Formula, Symmetry, Case, Functional, Remark, Result, experiment
Mo2Ru3, I4/mmm, -, r²SCAN, -, average volume per atom 14.8 Å3/atom, -
ZrTiGe₂O₈, Immm, under 5 GPa pressure, r²SCAN, -, average volume per atom 10.3 Å3/atom, -
Ni2MoWGe4Si4, C222, on the lattice of Ti2MoWGe4Si4, LAK, -, computed Eg 0.00 eV, -
Ti₄SiN₃, R3̄m, -, GGA-PBEsol, -, average volume per atom 10.8 Å3/atom, -
CaAg₂Ge₂, I4/mmm, under uniaxial strain of +1% in the [110] direction, HSE, -, average volume per atom 20.7 Å3/atom, unstrained CaAg2Ge2 (I4/mmm): volume 20.49 Å³/atom (diffraction)
ZrWS₂Te₂, P3m1, same cell size and shape as TiWS₂Te₂, r²SCAN+rVV10, without LO-TO splitting, highest-frequency Γ mode without LO–TO splitting 393 cm⁻¹, -
K2CdSnS4, I-42m, +0.5% biaxial strain in the (110) plane, PET-MAD-S 1.6 (machine-learned potential), -, average volume per atom 25.7 Å3/atom, -
In₄S₂Te₃Se, P1, under biaxial strain of +2% in the (010) plane, SevenNet-0 (machine-learned potential), -, energy difference ΔE with respect to the unstrained lattice 1.836 meV/atom; direction-averaged in-plane stress σip (positive for tension) 0.457 GPa, -
CaAgAsO4, I-4, -, HSE, -, formation energy -1.69 eV per atom, -
WMo, Cmmm, -, r²SCAN, -, a-axis length 3.161 angstrom; b 4.482 angstrom; length of lattice vector c 4.455 angstrom; D_calc 14.72 g cm⁻³; ⟨dNN⟩ 2.731 angstrom; minimum distance from W to any other atom 2.731 angstrom, -
SrHfO₃, R3̄, -, r²SCAN, -, min. optical phonon freq. at Γ (imag. as negative) 115.8 cm⁻¹; average high-frequency dielectric constant 3.629; orientationally averaged refractive index in the long-wavelength limit 1.905; optical anisotropy Δn (ne − no) -0.089, -
RuRh₂Zn, I4̄m2, -, HISS, -, computed Eg 0.00 eV, -
Ti₄Ta₄SiGe₃, Amm2, -, rev-vdW-DF2, -, computed Eg 0.00 eV, -
Ta4Nb2C3, P31m, -, TM, -, average DOS within approximately ±0.2 eV of the Fermi level 0.265 states/eV per atom, -
LaYGe₂, Amm2, -, GGA-PBEsol, -, ρ(300 K) 49.7 μΩ·cm, -
CsYSTe, R3m, -, HISS, -, computed Eg 2.22 eV, -
ZrCr₂Mn, F4̄3m, -, MACE-MPA-0 (machine-learned potential), -, average volume per atom 14.1 Å3/atom, -
RuIn₂, P4/mmm, -, GGA-PBEsol, -, ρλ figure of merit for basal-plane transport 10.44 10⁻¹⁶ Ω m²; c-axis resistivity scaling figure of merit (ρ0λ) 14.54 10⁻¹⁶ Ω m², -
Ti₄ZnInN₂, P6̄m2, -, HSE, -, average DOS within approximately ±0.2 eV of the Fermi level 0.318 states/eV per atom, -
ZrAgPdAl, F-43m, -, GGA-PBEsol, -, average DOS within approximately ±0.2 eV of the Fermi level 0.408 states/eV per atom; avg. Fermi velocity vF 4.730 10⁵ m/s; shear modulus (VRH average) 26.14 GPa; Young's modulus E in the Hill approximation 74.04 GPa; isotropically averaged Drude plasma energy 3.851 eV; directionally averaged resistivity–mean free path product 16.98 10⁻¹⁶ Ω m², -
KGaSi, P63/mmc, -, HSE, -, computed lowest direct bandgap 1.041 eV; hole effective mass (harmonic mean over directions) 0.179 m_0, -
BaCd₂Sb, P4mm, -, SCAN+rVV10, -, formation energy -0.42 eV per atom, -
Cs₄Li₄Te₃Se, I4mm, -, HSE, -, computed lowest direct bandgap 3.127 eV, -
NbS, I4₁md, -, GGA-PBEsol, -, average DOS within approximately ±0.2 eV of the Fermi level 0.555 states/eV per atom; avg. Fermi velocity vF 4.697 10⁵ m/s; isotropically averaged Drude plasma energy 4.997 eV; ωp (basal plane) 5.434 eV; unscreened plasma frequency along c 3.982 eV; directionally averaged resistivity–mean free path product 10.86 10⁻¹⁶ Ω m², -
SrRh₂Sn₂, Fmmm, -, GGA-PBEsol, -, average DOS within approximately ±0.4 eV of the Fermi level 0.466 states/eV per atom, -
HfMo₅Ga₂, P4̄m2, -, GGA-PBEsol, -, min. optical phonon freq. at Γ (imag. as negative) 106.9 cm⁻¹, -
RbY2TlSe4, P-6m2, -, GGA-PBEsol, -, average volume per atom 28.6 Å3/atom, -
MgTiN₂, I4₁/amd, same cell size and shape as MgTaN₂, DFT-LDA, -, computed Eg 0.00 eV, -
BaSr2AlO, P4/mmm, on the lattice of BaSr2InO, r²SCAN, -, average DOS within approximately ±0.2 eV of the Fermi level 0.842 states/eV per atom; isotropically averaged Drude plasma energy 2.764 eV; ωp (basal plane) 2.889 eV; unscreened plasma frequency along c 2.493 eV; directionally averaged resistivity–mean free path product 22.77 10⁻¹⁶ Ω m²; ρλ figure of merit for basal-plane transport 20.35 10⁻¹⁶ Ω m², -
CuAl₃P₂Se₂, P4̄m2, -, r²SCAN, -, formation energy -0.75 eV per atom, -
K₂YO₆Cl, Fm3̄m, -, vdW-DF-cx, without LO-TO splitting, highest-frequency Γ mode without LO–TO splitting 694 cm⁻¹, -
Rh₂Al₃, P3̄m1, same cell size and shape as Pt₂Al₃, MACE-MPA-0 (machine-learned potential), without LO-TO splitting, highest-frequency Γ mode without LO–TO splitting 306 cm⁻¹, -